First-principles data

DFT (PBEsol) run on rock-salt gallium telluride, +1% uniaxial strain along [110], other dimensions held finished: calculated band gap = 0.00 eV; vs expt.: unstrained GaTe (layered, C2/m): band gap = 1.8 eV (0 K)
HSEsol run on Mo1 Ru2 Zn1 (Fm3̄m, No. 225) finished: bulk modulus = 293 GPa
AM05 run on alpha-TiAu, -1.5% biaxial strain in the (110) plane finished: calculated band gap = 0.00 eV
DFT (r2SCAN) run on Pb7S6Te (R-3m) finished: calculated smallest direct gap = 0.704 eV
PET-OMat-S (machine-learned potential) run on Hf1 O4 W1 (P4/nmm, No. 129), +1% biaxial strain in the (001) plane finished: volume = 11.0 Å³/atom
DFT (r2SCAN) run on La12Pb3Al (P4/mmm) finished: volume = 32.4 Å³/atom
vdW-DF run on Ba2Si3O8 (C2/m) (remark: doubtful: it includes the strain energy of another functional's geometry) finished: energy of formation = -2.79 eV/atom; vs expt.: Ba2Si3O8 (P21/c): formation enthalpy = -4194 kJ/mol, or -3.344 eV/atom (298 K, calorimetry)
AM05 run on Al2 Co1 Cu1 (I4/mmm, No. 139) finished: calculated band gap = 0.00 eV
DFT (r2SCAN) run on Sc5PdGe4 (P4/mmm) finished: volume = 18.6 Å³/atom
MACE-MPA-0 (machine-learned potential) run on TaAsTe (P4/nmm) finished: volume = 23.9 Å³/atom
MS2 run on Au2 Bi1 In2 (P3̄m1, No. 164) (remark: doubtful: it includes the strain energy of another functional's geometry) finished: energy of formation = -0.11 eV/atom
DFT (PBEsol) run on Al1 Co3 Mo2 (Cmmm, No. 65), at 6 GPa finished: calculated band gap = 0.00 eV
HSEsol run on Sn3ZrS3Se5 (P3m1) finished: calculated smallest direct gap = 1.641 eV
PBEsol+SOC run on Br1 Cs2 F6 Fe1 (I4/mmm, No. 139), spins ferromagnetic finished: largest spin moment on one atom = 4.068 μB, largest orbital moment on one atom, in size = 0.014 μB
PBE+U run on SrMnSn2O7 (Ama2) finished: calculated gap between filled and empty bands at the mesh's k-points, which can be wider than the band gap (0 if under 0.1 eV) = 0.93 eV
vdW-DF run on AlB2N3 (C2/m) finished: mean electron mass = 0.53 m_e